Computed values

crystal  space group  system  experimental value  method  remark  result
SrCaVO4  I4mm  -  -  LDA  -  average DOS within approximately ±0.2 eV of the Fermi level 0.326 states/eV per atom; spin polarisation near the Fermi level 79.03 %; maximum spin magnetic moment on a single atom 0.673 μ_B
orthorhombic NbMnP  Pnma  -1% [010] uniaxial strain  unstrained NbMnP (Pnma): ordered moment 1.2 μB (for Mn)  PBE  -  average DOS within approximately ±0.4 eV of the Fermi level 0.797 states/eV per atom; spin polarisation near the Fermi level -41.13 %; maximum spin magnetic moment on a single atom 1.207 μ_B; ΔE vs. the undeformed cell 0.545 meV atom⁻¹; σ$_{uniaxial}$ (tensile > 0) -0.864 GPa
gray As  -  [1$\bar{1}$00] axis strained by +2.4%, remaining dimensions unchanged  -  PBE+D4  -  lowest optical-branch frequency at the BZ center (negative for an imaginary mode) 150.0 1/cm
RbK5Cl6  C2/m  ε_biax = +1.5% in the (100) plane  -  PBEsol  -  directional harmonic mean hole mass ⟨1/m$_h$*⟩⁻¹ 1.614 m0; ΔE vs. the undeformed cell 0.949 meV atom⁻¹; ⟨σ$_∥$⟩ (tension positive) 0.364 GPa
orthorhombic Ti$_3$WIrCu$_5$  Amm2  -  -  r²SCAN+rVV10  doubtful: it includes the strain energy of another functional's geometry  E$_f$ -0.09 eV per atom
rhombohedral SrPbO$_2$  R$\bar{3}$m  external pressure of 4 GPa  -  HSE06@PBE  -  calculated minimum direct energy gap 2.685 eV
orthorhombic TiVO$_4$  Cmmm  (100) biaxial strain, ε = +1.5%  -  WC  -  average DOS within approximately ±0.2 eV of the Fermi level 0.520 states/eV per atom; spin polarisation near the Fermi level 99.64 %; maximum spin magnetic moment on a single atom 0.851 μ_B
monoclinic TaTi$_3$Si$_3$Ge  Pm  +1.2% shear, axes [100] and [010]  -  PBEsol  -  average nearest-neighbor distance ⟨d$_{NN}$⟩ 2.574 Å; shortest bond length from Ta to its first coordination sphere 2.576 Å; longest Ta–neighbour distance in the first coordination sphere 2.944 Å